Computed values

Lu₃Al [Pm-3m]
functional: PET-OMAD-S (machine-learned potential)
formation energy per atom: -0.21 eV per atom

ZrC₂ [P6/mmm]
functional: BEEF-vdW
formation energy per atom: 0.68 eV per atom

WSnS₂Se₂ [P-3m1]
functional: rVV10
formation energy per atom: -0.31 eV per atom

titanium tritelluride [P4/mmm]
functional: HSE06
formation energy per atom: -0.27 eV per atom

LuSeF [Cmcm]
functional: PET-MAD-S 1.6 (machine-learned potential)
formation energy per atom: -3.11 eV per atom

Lu2PtPd [Fm-3m]
functional: PBEsol
formation energy per atom: -1.07 eV per atom

SnWO₅ [Amm2]
functional: PBEsol
formation energy per atom: -1.83 eV per atom

Sr₄Sn₂SiGe₃ [Cm]
functional: PET-OMat-S (machine-learned potential)
formation energy per atom: -0.53 eV per atom

Zr₂ZnN [R-3m]
functional: HSE06
remark: doubtful: it includes the strain energy of another functional's geometry
formation energy per atom: -1.05 eV per atom

MgCd₂HgSe₄ [I-42m]
functional: PBEsol
formation energy per atom: -0.63 eV per atom

Li₂ZnSiS₂Te₂ [C2]
functional: HSE06
formation energy per atom: -0.85 eV per atom

BaSc₂HfO₆ [R3]
functional: LDA
remark: doubtful: it includes the strain energy of another functional's geometry
formation energy per atom: -3.74 eV per atom

Nb₃S₃SeTe₂ [Cm]
functional: LDA
remark: doubtful: it includes the strain energy of another functional's geometry
formation energy per atom: -0.93 eV per atom

BaNiBr₆ [R-3m]
functional: r2SCAN+rVV10
formation energy per atom: -1.32 eV per atom

Ta₅Al [Cmmm]
functional: PET-MAD-S 1.6 (machine-learned potential)
formation energy per atom: -0.11 eV per atom

vanadium aluminium carbide [R3m]
functional: SCAN
formation energy per atom: -0.59 eV per atom
measured: V2AlC (P63/mmc): formation enthalpy = -188 kJ/mol, or -0.488 eV per atom (give or take 0.037, at 298 K, from a reaction's equilibrium temperature)